{"formula": "AgIrS₂", "sg": "R3̄m, no. 166", "xc": "HSE06, of the electrons alone, at long wavelengths", "birefringence Δn": 0.153, "n": 2.972}
{"formula": "GeO₆Ti₂", "sg": "P4₂/mnm, no. 136", "xc": "r²SCAN, of the electrons alone, at long wavelengths", "birefringence Δn": 0.195, "n": 2.442}
{"formula": "Ti2PoO6", "sg": "P-1", "xc": "HSE06, of the electrons alone, at long wavelengths", "birefringence Δn": 0.100, "n": 2.352}
{"formula": "La₂O₁₂Ta₃Y", "sg": "C2/c, no. 15", "xc": "r²SCAN, of the electrons alone, at long wavelengths", "birefringence Δn": 0.102, "n": 2.073}
{"formula": "BeAl2HfN4", "sg": "Pc", "xc": "r²SCAN, of the electrons alone, at long wavelengths", "birefringence Δn": 0.066, "n": 2.251}
{"formula": "Na5(CN2)2(N3)", "sg": "I4/mmm", "xc": "r²SCAN, of the electrons alone, at long wavelengths", "birefringence Δn": 0.031, "n": 1.643}
{"formula": "B₂O₄Sr", "sg": "P2₁/c, no. 14", "expt.": "B2O4Sr (Pbcn): refractive index = 1.66 (powder, at 589 nm, greatest principal value, grain immersion)", "xc": "r²SCAN, of the electrons alone, at long wavelengths", "birefringence Δn": 0.012, "n": 1.703}
{"formula": "Ba3SrZr4O12", "sg": "Cmcm", "xc": "r²SCAN, of the electrons alone, at long wavelengths", "birefringence Δn": 0.013, "n": 2.105}